{"formula": "molybdenum(IV) sulfide", "case": "2D slab", "xc": "GGA-PBE", "ionization energy [eV]": 5.92}
{"formula": "rhombohedral BiSbSe3", "sg": "R3m", "xc": "GGA-PBEsol", "formation energy from the elements [eV/atom]": 0.02}
{"formula": "monoclinic ordered SnS1.75Se0.25", "sg": "Cm", "xc": "PBE+D3(BJ)", "volume per atom [A^3/atom]": 22.9}
{"formula": "hexagonal tungsten phosphide", "sg": "P6_3mc", "xc": "GGA-PBE", "volume per atom [A^3/atom]": 16.3, "observed": "WP (Pnma): volume 14.39 Å³/atom (diffraction)"}
{"formula": "FePt3", "sg": "P4/mmm", "xc": "MACE-MPA-0 (machine-learned potential)", "volume per atom [A^3/atom]": 15.0, "observed": "FePt3 (Pm-3m): volume 14.42 Å³/atom (diffraction)"}
{"formula": "GaAl2BSb4", "sg": "Pmm2", "xc": "GGA-PBEsol", "remark": "doubtful: the gap is so narrow that the bands may be crossed or inverted", "theoretical VBM–CBM gap [eV]": 0.10}
{"formula": "hexagonal MoCrB4", "sg": "P-6m2", "xc": "TPSS", "density of states within about 0.4 eV of the Fermi energy [states/eV per atom]": 0.336}
{"formula": "rutile stannic oxide", "case": "under uniaxial strain of +1% in the [100] direction", "xc": "GGA-PBEsol", "volume per atom [A^3/atom]": 12.2, "observed": "unstrained SnO2 (P42/mnm): volume 11.92 Å³/atom (diffraction)"}
{"formula": "hexagonal zinc(II) selenide", "case": "under uniaxial strain of +1.6% in the [0001] direction, other dimensions fixed", "xc": "MACE-MPA-0 (machine-learned potential)", "elastic strain energy [meV/atom]": 2.042, "applied uniaxial stress (σ > 0 for tension) [GPa]": 1.689}
{"formula": "monoclinic ordered Y2Al0.5Ga0.5N3", "sg": "Cm", "case": "using the In4AlGaN6 cell parameters", "xc": "r2SCAN meta-GGA", "CBM effective mass [m0]": 0.34}
{"formula": "hexagonal barium chloride", "sg": "P-62m", "case": "under uniaxial strain of -3% in the [0001] direction", "xc": "GGA-PBEsol", "theoretical VBM–CBM gap [eV]": 4.21}
{"formula": "hexagonal Ni6CSi2", "sg": "P-62m", "xc": "PET-OMat-S (machine-learned potential)", "formation energy from the elements [eV/atom]": -0.28}